First-principles data

Ge5Si3 (Cm) (+2% biaxial strain in the (001) plane) was studied in PET-MAD-S 1.6 (machine-learned potential), where its volume equals 22 Å³/atom.

Within HSE06@PBE, ordered Hf₀.₅Zr₀.₅Se₂ (#11) (-3% uniaxial strain parallel to [100]) is found to have a calculated smallest direct gap of 1.615 eV.

Within DFT (PBEsol), Sr₅Ag₄Al (#123) is found to have a density of 5.187 g/cm³, a mean distance to the nearest neighbour of 3.333 Å, a lattice constant a of 3.824 Å and a mean distance from the Ag site to its first shell of neighbours of 3.476 Å.

delta1-molybdenum mononitride (biaxial ε∥ = +1.6%, (0001) plane) was studied in r2SCAN meta-GGA, where its density of states within about 0.2 eV of the Fermi level equals 0.545 states/eV per atom, its mean Fermi velocity equals 6.238 10⁵ m/s, its energy relative to the unstrained cell equals 10.26 meV/atom and its mean in-plane stress, positive in tension equals 10.15 GPa.

Within DFT-LDA, ReAsF (#187) (pressurized to 0.5 GPa) is found to have a density of states within about 0.2 eV of the Fermi level of 0.685 states/eV per atom.

Within GFN1-xTB (tight binding), ordered Si₀.₅Ge₀.₅ (#164) (biaxial ε∥ = +1.5%, (0001) plane) is found to have an energy relative to the unstrained cell of 5.195 meV/atom and a mean in-plane stress, positive in tension of 2.334 GPa.

Within WC, NbW (#166) is found to have a density of states within about 0.2 eV of the Fermi level of 0.892 states/eV per atom.

AlB₅N₆ (#155) was studied in DFT-LDA, where its calculated band gap equals 3.6 eV.

D022 tantalum trialuminide (+2% uniaxial strain parallel to [001]) was studied in vdW-DF-C09, where its volume equals 16 Å³/atom. In experiments on unstrained TaAl3 (I4/mmm), the volume is 15.75 Å³/atom (293 K, diffraction).

half-Heusler MnPdSb (ferromagnetic) was studied in SCAN, where its density of states within about 0.4 eV of the Fermi level equals 0.321 states/eV per atom, its spin polarisation near the Fermi level equals 27.45 % and its largest spin moment on one atom equals 4.184 μB. Experiment gives MnPdSb (half-Heusler, F-43m) an ordered moment of 3.95 μB (for Mn, spin moment only, XMCD sum rules).

Within r2SCAN meta-GGA, In3GaPSb2As (Pmm2) (-3% uniaxial strain along [001]) is found to have an energy relative to the unstrained cell of 3.963 meV/atom and a uniaxial stress, positive in tension of -1.397 GPa.

MnCl₂ (manganese dichloride) (#137) was studied in SevenNet-0+D3(BJ) (machine-learned potential) (remark: not the ground state; doubtful: it relaxed to a cell whose proportions differ from the given one's by over 8%), where its volume equals 26 Å³/atom.

Ca₃SiO (#74) (+2% biaxial strain parallel to (001), zero out-of-plane strain) was studied in PET-OMAD-S (machine-learned potential), where its energy relative to the unstrained cell equals 7.577 meV/atom and its mean in-plane stress, positive in tension equals 2.859 GPa.

cubic strontium tin oxide was studied in DFT (PBEsol), where its lattice constant a equals 4.066 Å, its density equals 6.283 g/cm³ and its mean distance to the nearest neighbour equals 2.201 Å. When SrSnO3 (orthorhombic, Pnma) is measured, the density is 6.56 g/cm³ (powder, X-ray density).

Within GFN1-xTB (tight binding), In3Al2P5 (R3m) is found to have an elastic constant C44 of 24.75 GPa, a Poisson's ratio (Hill average) of 0.319, a Vickers hardness (empirical estimate) of 4.208 GPa, a longitudinal speed of sound in a polycrystal of 5.267 km/s, a transverse speed of sound in a polycrystal of 2.714 km/s and an elastic Debye temperature of 312.4 K.

InScS₃ (#194) was studied in PBE0, where its calculated band gap equals 2.5 eV.

Within HSE06 hybrid DFT, SrPbF₄ (#123) is found to have a calculated band gap of 5.6 eV.

ordered Na₀.₅Li₀.₅Ge (#44) was studied in DFT (PBE), where its volume equals 27 Å³/atom.

In₂ScAlN₄ (#8) (+2% uniaxial strain parallel to [100]) was studied in PBEsol0, where its calculated band gap equals 2.9 eV.

Within PBE+D3(BJ), ordered Cd₀.₅Zn₀.₅S (#160) is found to have a calculated band gap of 1.3 eV.

ZrPt₃Si₃Ge (#6) (biaxial ε∥ = +2%, (001) plane) was studied in DFT (PBEsol), where its lattice constant a equals 5.770 Å, its lattice constant b equals 3.903 Å, its lattice constant c equals 5.790 Å, its density equals 10.82 g/cm³, its mean distance to the nearest neighbour equals 2.500 Å and its shortest distance from Zr to its first shell of neighbours equals 2.669 Å.

Within PBE+D3(BJ), rutile germanium oxide (TiO2 (rutile) type input geometry) is found to have a lattice constant a of 4.455 Å, a lattice constant c of 2.900 Å, a density of 6.037 g/cm³, a mean distance to the nearest neighbour of 1.895 Å and a shortest distance from Ge to another atom of 1.895 Å. Experimentally, it has a = 4.396, c = 2.863 Å (tetragonal) and a density of 6.239 g/cm³ (tetragonal, 298 K).

NbRe₅ (#65) was studied in DFT (PBE) (remark: doubtful: it includes the strain energy of another functional's geometry), where its energy of formation equals 0.2 eV/atom.

Within r2SCAN+rVV10, Ta3Si5 (P4/mmm) (at 15 GPa) is found to have a calculated band gap of 0.0 eV.